First-principles data

compound  space group  system  theory  remark  result  expt.
MgSiO3  C2/m  -  rigid-ion Morse (force field)  -  V/N 10 A^3/atom  MgSiO3 (Pbca): volume = 10.41 Å³/atom (diffraction)
W4S7Te  P3m1  Br substituting for S (site 2 of 7), 1 in 21  DFT-PBE  doubtful: it includes the strain energy of another functional's geometry  substitution energy 2.1 eV  -
NiZnSn8  C222  (100) surface, 6.5 Å film  DFT-PBE  -  mean distance to the closest neighbouring atom 2.733 angstrom; slab thickness between the outermost nuclei 4.211 angstrom; shortest interatomic distance 2.606 angstrom  -
Ag12AlSiSb2  Fmm2, orthorhombic  -  DFT-PBEsol  -  electronic density of states near the Fermi level (within about 0.4 eV) 0.259 states/eV per atom; E_mix (ref. Ag6SiSb and Ag6AlSb, both Pmm2) 0.257 meV atom⁻¹  -
Zr4C3N  R-3m, rhombohedral  B_C center (site 1 of 2), B doping level: 8.33%  DFT-PBE  -  cell length a 3.322 angstrom; c lattice constant 32.51 angstrom; average distance from the dopant site to its 6 nearest neighbors 2.369 angstrom; per-atom volume change ΔV/V0 0.634 %  -
MnGa4  Im-3m, cubic  Mn_Ga^{×} center, supercell size: 30 atoms, chemical potential limit: Ga-rich  DFT (r2SCAN)  doubtful: it includes the strain energy of another functional's geometry  formation enthalpy 2.0 eV  -
CeNiAs  P63/mmc, hexagonal  -  DFT (r2SCAN)  doubtful  electronic density of states near the Fermi level (within about 0.2 eV) 0.865 states/eV per atom; spin polarization P close to the Fermi level 72.79 %  -
TiPdGe(10-10) surface  P-62m, hexagonal  slab thickness = 15.1 Å  DFT-PBE  doubtful: it includes the strain energy of another functional's geometry  surface energy σ 1.7 J m-2  -
Si4C2SnGe  Pm  -  MACE-MPA-0 (machine-learned potential)  -  V/N 17 A^3/atom  -
HfSiO4  P21, monoclinic  -  DFT-PBEsol  -  ΔEf -3.0 eV/atom  HfSiO4 (I41/amd): formation enthalpy = -2050 kJ/mol (powder, 298 K, drop solution calorimetry)
NbAs2  C2/m  (110) surface, 9.3 Å film  MS2  -  electronic density of states near the Fermi level (within about 0.2 eV) 0.402 states/eV per atom  -
AuInTe2(11-20) surface  P3m1, trigonal  slab thickness = 6.8 Å  DFT-PBEsol  -  ionization energy 5.1 eV  -
Ta2NbGe6  C222, orthorhombic  -  r2SCAN+SOC  -  electronic density of states near the Fermi level (within about 0.2 eV) 0.366 states/eV per atom  -
Na5Cl3Br2(001) surface  C2/m, monoclinic  slab thickness = 12.8 Å  PBE+D3  doubtful: it includes the strain energy of another functional's geometry  surface energy σ 0.4 J m-2  -
WS2  P63/mmc  neutral W vacancy, 24-atom cell, S-rich  PBE+D3(BJ)  -  formation enthalpy 3.6 eV  -
w-BN(10-10) surface  P63mc, hexagonal  slab thickness = 8.9 Å  revPBE  -  CBM depth below vacuum 2.5 eV  BN (cubic, F-43m): electron affinity = -0.3 eV
W2Mo2Ge3Si5  Pm, monoclinic  V_Ge^{×} center (next to 2 Ge, 1 Mo, 3 Si and 4 W), 24-atom cell, μi = μi(pure element)  DFT-PBE  doubtful: it includes the strain energy of another functional's geometry  formation enthalpy 1.6 eV  -
Nb4C3Si MAX phase  -  -  DFT (r2SCAN)  -  cell length a 3.193 angstrom; c lattice constant 22.79 angstrom  -
TiW(010) surface  Cmmm, orthorhombic  slab thickness = 9.1 Å  PBE+rVV10L  -  work function Φ 4.7 eV  -
AgInSe2  P4/nmm, tetragonal  -  DFT-PBEsol  -  electronic density of states near the Fermi level (within about 0.4 eV) 0.299 states/eV per atom  -
K6MgO4  P63mc, hexagonal  K_Mg^{×} center, 44-atom cell, μi = μi(pure element)  MACE-MPA-0 (machine-learned potential)  -  formation enthalpy 3.8 eV  -
GeSb2Te4  -  Si_Sb center (site 1 of 2) in a sheet, sublattice concentration 1/8  DFT-PBEsol  -  cell length a 4.154 angstrom; thickness excluding van der Waals radii 11.00 angstrom; average distance from the dopant site to its 6 nearest neighbors 2.905 angstrom; per-atom area change ΔA/A0 -1.701 %  -
Al2AsBi  R3m, rhombohedral  -  MACE-MPA-0 (machine-learned potential)  -  V/N 28 A^3/atom  -
PdNiGe2(010) surface  Pmc21, orthorhombic  slab thickness = 12.0 Å  PET-OMat-S (machine-learned potential)  -  surface energy σ 1.3 J m-2  -
rock-salt InP  Fm-3m, cubic  In_P^{×} center, supercell size: 32 atoms, chemical potential limit: In-rich  DFT-PBEsol  doubtful  formation enthalpy 0.2 eV  -
As4P3I3  Cm, monoclinic  2D sheet, 1-layer slab  PET-OMat-S (machine-learned potential)  doubtful: it includes the strain energy of another functional's geometry  ΔEf 0.2 eV/atom  -
ScCd3  P63/mmc  Ta substituting for Sc, 1 in 6  optB88-vdW  doubtful: it includes the strain energy of another functional's geometry  substitution energy 2.5 eV  -
rock-salt HfC(110) surface  Fm-3m, cubic  slab thickness = 6.5 Å  DFT (LDA)  -  surface energy σ 4.0 J m-2  HfC (phase not stated): mean surface energy = 2.13 J/m² (1723 K, multiphase equilibrium)
TaSiC2  -  (11-20) thin film, ~10 Å thick, indexed on the ordered crystal's axes, outermost Ta replaced by Nb  r2SCAN+SOC  -  calculated electronic band gap 0.0 eV  -
Pt3Zn3Al2  Pm, monoclinic  Pt_Al^{×} center (13-fold site), 32-atom supercell  DFT (r2SCAN)  -  electronic density of states near the Fermi level (within about 0.4 eV) 0.297 states/eV per atom  -
Mo2SSe3  P2/m  sheet, 3 layers  PBE+D3(BJ)  doubtful  CBM depth below vacuum 4.0 eV  -
GaAlPSb  R3m  (11-20) surface, 8.3 Å film  DFT-PBEsol  -  CBM depth below vacuum 4.2 eV  -